formula; symmetry; case; functional; result; lab value
Ir2Pt3P10 (iridium platinum phosphide); P21/c; -; HSEsol; volume 15 Å³/atom; -
Be5Ge2N6; C222; -; HSE06 hybrid DFT; "computed least direct gap 4.60 eV; density 4.33 g/cm³; energy above competing phases 44 meV/atom"; -
ordered W0.75Mo0.25Te2; P63/mmc; -; HSE06 hybrid DFT; volume 27 Å³/atom; -
ZnGe4P2; I41/amd; -; r²SCAN+rVV10; "shear modulus 53 GPa; Young's modulus 130 GPa"; -
Au3SbS3; R3c; (13-41) surface; r²SCAN+rVV10; surface energy 0.6 J/m2; -
RbBaYWO6; P4/nmm; (001) surface; r2SCAN meta-GGA; ionization energy 4.0 eV; -
Ba2NiUO6; Fm-3m; -; r²SCAN+U; "shear modulus 59 GPa; Young's modulus 153 GPa"; -
thallium antimonide; Pm-3m; -; r²SCAN+rVV10; volume 28 Å³/atom; volume = 28.76 Å³/atom (diffraction)